Computed values

rigid-ion Morse (force field) predicts that TiO2 [P3121] has a single-crystal elastic constant C44 of 11.59 GPa, a νH of 0.407, a polycrystalline longitudinal elastic wave velocity vl of 7.004 km/s, a vt (polycrystal) of 2.777 km/s and a ΘD (elastic) of 349.9 K. Measurements on TiO2 (P42/mnm) find a longitudinal speed of sound of 9.26 km/s (Voigt-Reuss-Hill average of measured elastic constants) and a transverse speed of sound of 5.14 km/s (Voigt-Reuss-Hill average of measured elastic constants). Measurements on TiO2 (phase not stated) find a Poisson's ratio of 0.28 (polycrystal, 298 K) and a Debye temperature of 782 K.

LDA gives InAlP2 [P3m1] (+3% uniaxial strain along [1-100], other dimensions held) (remark: doubtful) a me* of 0.10 m_e.

PBE+D3(BJ) gives TaMo2ReS8 [Pmm2] a theoretical min. direct gap of 1.399 eV.

PBEsol predicts that BeZnO2 [P3m1] (remark: doubtful: it includes the strain energy of another functional's geometry) has a ΔEf of -2.0 eV atom⁻¹.

GW (G₀W₀@PBE) gives ZrGeO4 [I-4m2] (+3% biaxial strain in the (110) plane) a theoretical min. direct gap of 4.637 eV.

PBE+D3(BJ) gives YOI [P4/nmm] a static relative permittivity of 13.

LDA gives GeSSe [P3m1] a B0 of 47 GPa.

PET-OMat-S+D3(BJ) (machine-learned potential) gives Be2SbI [P3m1] (remark: without LO-TO splitting) a highest-frequency Γ mode without LO–TO splitting of 551 cm-1.